AgAuI2 (P63/mmc) by PET-OMAD-S (machine-learned potential) -> C44 1.20 GPa, Poisson's ratio νH in the Hill approximation 0.421
calcium magnesium silicide (Pnma, orthorhombic) by PET-OMAD-S (machine-learned potential) -> average volume per atom 22.3 Å3/atom [lab value: volume = 22.93 Å³/atom (296 K, diffraction)]
K2Ag2ThS4 (C2/m, monoclinic) by DFT-HSE06 -> calculated minimum direct band gap 2.393 eV
Al3PSb2 (P3m1, trigonal), under 4.5 GPa pressure by DFT-PBEsol -> volume strain εV -6.245 %
Lu2TeS (R3m) by DFT-r2SCAN -> average volume per atom 23.0 Å3/atom
LaPtTe (P-6m2) by SG4 -> enthalpy of formation -1.17 eV per atom
Cu3Ni4Ge2 (P-3m1, trigonal) by DFT-r2SCAN -> density of states within about 0.2 eV of the Fermi energy 0.546 states/eV per atom
CaCuPtSi2 (I-4m2, tetragonal) by optB86b-vdW -> enthalpy of formation -0.68 eV per atom
Al2TeS (C2/m) by HSE06+D3(BJ) -> enthalpy of formation -0.67 eV per atom
ordered Ga0.5Al0.5BP2 (Amm2, orthorhombic), -1% (001) biaxial strain by DFT-r2SCAN -> E_strained − E_unstrained 2.255 meV atom⁻¹, average in-plane stress (σxx + σyy)/2 (tensile > 0) -2.336 GPa
La2ZnSi (Amm2, orthorhombic) by DFT-PBEsol -> Poisson's ratio νH in the Hill approximation 0.382, longitudinal wave velocity of the polycrystalline aggregate 3.513 km s⁻¹, vt (polycrystal) 1.537 km s⁻¹, Debye temperature derived from elastic moduli 175.9 K
ZrPdSn (F-43m) by DFT (LDA) -> enthalpy of formation -0.87 eV per atom
Hf3ScN (Cmcm, orthorhombic) by DFT-HSE06 -> enthalpy of formation -0.73 eV per atom
Cu3AsTe4 (I-42m, tetragonal), -2% uniaxial deformation along [100] by DFT-r2SCAN (remark: without LO-TO splitting) -> highest optical phonon frequency at Γ 194 cm⁻¹
HgZn2Te3 (P3m1) by M11-L -> hole effective mass (harmonic mean over directions) 0.336 m0
Sc2GaP (Cmcm, orthorhombic), -0.5% (001) biaxial strain by DFT-HSE06 -> average volume per atom 19.3 Å3/atom
Ca2LaTaO6 (R-3, rhombohedral), fixed Sr2LaTaO6 cell by DD-RSH-CAM+SOC -> calculated minimum direct band gap 6.591 eV
calcia, +3% uniaxial deformation along [110], cell otherwise fixed by LDA (VWN) -> calculated band gap 3.42 eV [lab value: unstrained CaO (Fm-3m): band gap = 6.9 eV (direct, from optical data)]
Ga2S2Se (Imm2, orthorhombic) by PET-OMAD-S (machine-learned potential) -> average volume per atom 22.2 Å3/atom
Ta7Mo (Cmmm, orthorhombic), -1.6% (010) biaxial strain by DFT-r2SCAN -> a 6.477 Å, cell parameter along the b axis 13.39 Å, c lattice constant 3.221 Å, ρ 16.20 g/cc, nearest-neighbor distance averaged over all atoms 2.804 Å, minimum first-shell distance around Mo 2.779 Å
Rb2LiTlI4 (P2/m, monoclinic) by SevenNet-0+D3(BJ) (machine-learned potential) -> average volume per atom 41.3 Å3/atom
CaAg2Ga (R-3m, rhombohedral) by r²SCAN+SOC -> density of states within about 0.2 eV of the Fermi energy 0.367 states/eV per atom, average Fermi velocity 8.590 10⁵ m/s
WCo2Al3 (P4/mmm) by PET-OMAD-S (machine-learned potential) -> C44 138.5 GPa, Poisson's ratio νH in the Hill approximation 0.290, longitudinal wave velocity of the polycrystalline aggregate 6.038 km s⁻¹, vt (polycrystal) 3.286 km s⁻¹, Debye temperature derived from elastic moduli 470.2 K
InGa2SbAs4 (Pmm2), on the lattice of InGa2AlAs4 by DFT-PBEsol -> lowest zone-centre optic mode frequency (negative when imaginary) -53.13 cm⁻¹
Ti4PdAg3 (P4/mmm, tetragonal), fixed Sc4PdAg3 cell by HSE12s -> density of states within about 0.2 eV of the Fermi energy 0.483 states/eV per atom, spin polarization around the Fermi energy -9.08 %, largest atomic spin magnetic moment 1.437 μB
CdIn2SiO6 (R3, rhombohedral) by MACE-MPA-0 (machine-learned potential) -> C44 48.80 GPa, Poisson's ratio νH in the Hill approximation 0.322, longitudinal wave velocity of the polycrystalline aggregate 5.963 km s⁻¹, vt (polycrystal) 3.053 km s⁻¹, Debye temperature derived from elastic moduli 446.7 K
Pd4AuIn (C2/m, monoclinic) by DFT-HSE06 (remark: without LO-TO splitting) -> highest optical phonon frequency at Γ 193 cm⁻¹
ordered CdSn0.5Si0.5As2 (I-42m, tetragonal) by MACE-MPA-0 (machine-learned potential) -> average volume per atom 27.1 Å3/atom
Zr3FeRh2 (P4/mmm) by DFT-HSE06 -> calculated band gap 0.00 eV
Fr2BaCl4 (I4/mmm, tetragonal), fixed Fr2PbCl4 cell by DFT-PBEsol -> lowest zone-centre optic mode frequency (negative when imaginary) -48.93 cm⁻¹
BaSrPtZn (R3m) by vdW-DF-cx (remark: doubtful) -> average Fermi velocity 2.981 10⁵ m/s
ordered Mg0.5Hg0.5Te (Pmn2_1, orthorhombic) by DFT (LDA) -> calculated minimum direct band gap 0.403 eV